Calculated properties

We ran r2SCAN on KVO2 (P41212) and found that its atomic volume is 16.1 Å³/atom.
We ran r2SCAN on the nickel copper phosphide Ni$_{5}$CuP (P4/mmm) and found that its atomic volume is 11.1 Å³/atom.
When the radium strontium iodide RaSr$_{2}$I$_{6}$ (P$\bar{3}$1m) is calculated with r²SCAN+rVV10, the atomic volume is 48.6 Å³/atom.
We ran r²SCANh on the cadmium rhenium oxide CdRe$_{2}$O$_{8}$ (P$\bar{3}$m1) and found that its atomic volume is 18.2 Å³/atom.
Measurements on PbTiO3 (P4mm) find a volume of 12.63 Å³/atom (diffraction). When tetragonal PbTiO$_{3}$ is calculated with r²SCANh, the atomic volume is 13.2 Å³/atom.
When BaSrBi2O6 (R3) is calculated with HSE06, the atomic volume is 16.0 Å³/atom.
When the La-Pt-Sn compound La$_{2}$Pt$_{2}$Sn (Cmcm) is calculated with r2SCAN, the atomic volume is 26.1 Å³/atom.
When the barium lead phosphide Ba$_{5}$PbP$_{2}$ (C2/c) (NSP calculation) is calculated with r²SCAN+rVV10, the atomic volume is 39.0 Å³/atom.